DFT results

| Compound | Space group | Case | Functional | Remark | Result | expt. |
|---|---|---|---|---|---|---|
| scandium orthoniobate | Pnc2, orthorhombic | - | PBEsol | - | lowest zone-center optical phonon frequency (negative if imaginary) 148.0 cm^-1; mean high-frequency relative permittivity 5.518; average lattice thermal conductivity at 300 K 6.903 W/m-K; directionally averaged lattice thermal conductivity at 300 K without isotope scattering 6.905 W/m-K; long-wavelength refractive index n∞ averaged over polarisation directions 2.349 | - |
| Co4Ni | I4/m, tetragonal | - | PBEsol | - | calculated E_gap 0.00 eV | - |
| YBO3 | Pnma | - | r2SCAN | without LO-TO splitting | highest phonon wavenumber at q = 0 (without LO–TO splitting) 1770 cm^-1 | - |
| LuInC3N6 | R3, rhombohedral | - | PBEsol | - | static k value 9.2 | - |
| InBiO2 | P63/mmc | -2.4% biaxial strain in the (11-20) plane | HSE06 | - | V/N 16.2 Å^3/atom | - |
| Ta2GeC | P63/mmc | - | MACE-MPA-0 (machine-learned potential) | - | formation energy per atom -0.52 eV/atom | - |
| RaAuSF | P4/nmm, tetragonal | on the lattice of RaAgSF | HSE06 | - | ⟨dNN⟩ 2.710 angstrom; ⟨dNN⟩ (Au site, 4-fold coordination) 2.694 angstrom | - |
| black P | Cmce | +3% shear strain between [100] and [001] | optPBE-vdW | - | lowest zone-center optical phonon frequency (negative if imaginary) 132.9 cm^-1 | - |
| Mg4RhPd2Au | R-3m, rhombohedral | - | vdW-DF-cx | - | calculated E_gap 0.00 eV | - |
| LaPtAsO | P4/nmm, tetragonal | - | PBEsol | - | density of electronic states g(E) within roughly 0.2 eV on either side of the Fermi level 0.397 states/eV per atom | - |
| CuAgHgGeS3Te | P1, triclinic | - | r2SCAN+D3(BJ) | - | calculated E_gap 0.23 eV | - |
| Sr2RuCuSi2 | P-4m2, tetragonal | - | PET-MAD-S 1.6 (machine-learned potential) | - | formation energy per atom -0.43 eV/atom | - |
| HgZnSeTe | P3m1 | - | HSE06 | doubtful: the gap is so narrow that the bands may be inverted | me* 0.04 m₀ | - |
| c-boron nitride | - | - | r2SCAN+rVV10 | - | calculated minimum direct band gap 9.589 eV | BN (hexagonal (layered), P63/mmc): smallest direct gap = 6.42 eV (film, 300 K, photocurrent excitation spectroscopy) |
| BaAlInO4 | P63 | - | HISS+SOC | - | calculated E_gap 4.89 eV | - |
| zinc blende boron monoarsenide | - | +1% biaxial strain in the (110) plane | GFN1-xTB (tight binding) | - | lowest zone-center optical phonon frequency (negative if imaginary) 681.1 cm^-1 | - |